First-principles data

| Compound | Space group | Case | Method | Remark | Result | experiment |
|---|---|---|---|---|---|---|
| MgZnO2 | No. 156 | ordered, space group P3m1, 50% unlike pairs | HSE06@PBE | - | calculated bandgap 3.47 eV | Mg0.5Zn0.5O (alloy): band gap = 4.5 eV (film, metastable solid solution) |
| SrFeNSe2 | P4/mmm | - | GGA-PBEsol | - | density of states within about 0.2 eV of the Fermi energy 0.963 states/eV per atom; spin polarisation in the vicinity of the Fermi level -43.97 %; largest local magnetic moment (spin contribution) 1.333 μB | - |
| NbP | I41md | - | GGA-PBEsol | - | stiffness matrix element C44 100.4 GPa; Poisson's ratio from the Hill-averaged bulk and shear moduli 0.273; v_L (polycrystal) 7.240 km s⁻¹; shear sound speed (polycrystalline) 4.044 km s⁻¹; elastic-constant Debye temperature T_D 537.1 K | C44 = 109 GPa (tetragonal non-centrosymmetric, single crystal, 77 K, ultrasound pulse-echo) |
| MgCd3Zn2S6 | No. 156 | - | PET-OMat-S+D3(BJ) (machine-learned potential) | - | stiffness matrix element C44 16.94 GPa; Poisson's ratio from the Hill-averaged bulk and shear moduli 0.354; v_L (polycrystal) 4.633 km s⁻¹; shear sound speed (polycrystalline) 2.201 km s⁻¹; elastic-constant Debye temperature T_D 260.3 K | - |
| MnFe2Co2 | Fmmm | +1.5% biaxial strain in the (001) plane | MACE-MPA-0 (machine-learned potential) | doubtful: it relaxed to a cell whose proportions differ from the given one's by over 8% | atomic volume 11.6 A^3/atom | - |
| silica (SiO2) | No. 1 | +2% equibiaxial strain in (001) | GGA-PBEsol | - | conduction-band effective mass 0.58 m₀ | SiO2 (amorphous): electron mass = 0.5 m_e (film, tunnelling effective mass, thermally grown thin oxide, Fowler-Nordheim tunnelling) |
| hcp indium | No. 194 | hexagonal close-packed starting structure | GGA-PBEsol | - | bulk modulus B 44 GPa | In (I4/mmm): bulk modulus = 41.1 GPa (300 K) |
| Mg2Zn3O5 | No. 160 | - | PBEsol+D3 | - | bulk modulus B 141 GPa | - |
| SiGe | No. 194 | - | WC | - | atomic volume 18.1 A^3/atom | - |
| Ta2CP | No. 194 | - | DFT-LDA | - | density of states within about 0.2 eV of the Fermi energy 0.287 states/eV per atom | - |
| B3 magnesium sulfide | - | uniaxially strained by -0.75% along [111] | r²SCAN | without LO-TO splitting | highest Γ-point phonon frequency 339 cm^-1 | unstrained MgS (Fm-3m): highest zone-centre phonon = 240 cm⁻¹ (infrared spectroscopy) |
| BaSrZr2S6 | No. 187 | at a pressure of 0.5 GPa | PET-OMat-S (machine-learned potential) | - | atomic volume 25.0 A^3/atom | - |